Simulation summary

Q: What does DFT-LDA give for rock salt PbTe (under uniaxial strain of +2.4% in the [001] direction)?
A: The cell volume per atom is 33.3 Å³ per atom.
Experimentally, unstrained PbTe (Fm-3m) has a volume of 33.73 Å³/atom (diffraction).

Task: estimate the DFT (PBEsol) result for ZrTiSe4 (P2_1/m).
Answer: cell volume per atom 21.1 Å³ per atom
In the lab, ZrTiSe4 (P2/m) shows a volume of 23.13 Å³/atom (diffraction).